Computed values

[DFT-PBEsol] SiGeO4 [Cmmm]: heat of formation = -2.22 eV per atom
[DFT (LDA)] Sn2C3Si3 [Pm]: heat of formation = 0.74 eV per atom
[DFT-r2SCAN] intermetallic Ru2Co2CuAl3 [P2/m] (remark: doubtful: it includes the strain energy of another functional's geometry): heat of formation = -0.32 eV per atom
[DFT-r2SCAN] lead titanium tin oxide (Pb2TiSnO6) [Amm2] (remark: doubtful: it includes the strain energy of another functional's geometry): heat of formation = -2.13 eV per atom
[PBE+D3(BJ)] ordered Ga0.75Al0.25P0.25As0.75 [Cm] (remark: doubtful: it includes the strain energy of another functional's geometry): heat of formation = -0.35 eV per atom
[r2SCAN+rVV10] SnSSe [P21/m] (remark: doubtful: it includes the strain energy of another functional's geometry): heat of formation = -0.52 eV per atom
[PET-OMat-S (machine-learned potential)] Ni3CoGe2Si2 [Pm]: heat of formation = -0.38 eV per atom
[MACE-MPA-0 (machine-learned potential)] tin monocarbide (SnC) [P-6m2]: heat of formation = 1.54 eV per atom
[DFT-r2SCAN] calcium cadmium antimonide (CaCd2Sb2) [P-3m1] (remark: doubtful: it includes the strain energy of another functional's geometry): heat of formation = -0.58 eV per atom
[PBE+U] Ni3SeO6 [P21/c]: heat of formation = -1.12 eV per atom
[DFT-PBE] ordered CdS0.25Se0.375Te0.375 [Pmm2]: heat of formation = -0.38 eV per atom
[PET-OMat-S+D3(BJ) (machine-learned potential)] ordered AlSe0.75S0.25 [P3m1]: heat of formation = -0.71 eV per atom
[DFT-PBE] VAsP [Pnma]: heat of formation = -0.38 eV per atom
[PBEsol+SOC] L12 Rh3Ta [Pm-3m] (remark: doubtful: it includes the strain energy of another functional's geometry): heat of formation = -0.61 eV per atom
[DFT-PBEsol] ordered Ga0.5Al0.5P [Cm]: heat of formation = -0.49 eV per atom
[PBE+U] LT-lithium cobalt dioxide: heat of formation = -1.78 eV per atom; vs measured: LiCoO2 (R-3m): formation enthalpy = -679.6 kJ/mol, or -1.761 eV/atom (powder, 300 K)
[DFT-PBE] Cr3Ta2CN4 [P3m1]: heat of formation = -0.53 eV per atom
[DFT-PBEsol] intermetallic Au3Ag2In2Bi3 [C2/m]: heat of formation = 0.02 eV per atom
[DFT (LDA)] ordered Cs0.5Rb0.5AlBr0.5Cl2.5 [Imm2]: heat of formation = -1.68 eV per atom
[DFT (LDA)] PbB2GeO6 [R-3] (remark: doubtful: it includes the strain energy of another functional's geometry): heat of formation = -2.26 eV per atom
[DFT-PBEsol] ordered CuIn0.5Al0.5O2 [P2/m]: heat of formation = -1.61 eV per atom
[revPBE] titanium tin nitride (Ti5SnN6) [C2/m] (remark: doubtful: it includes the strain energy of another functional's geometry): heat of formation = -0.95 eV per atom
[DFT-PBE] iron distannide (FeSn2) [P4/mmm]: heat of formation = 0.12 eV per atom
[SCAN] In4AlAsSb4 [R-3m] (remark: doubtful: it includes the strain energy of another functional's geometry): heat of formation = -0.03 eV per atom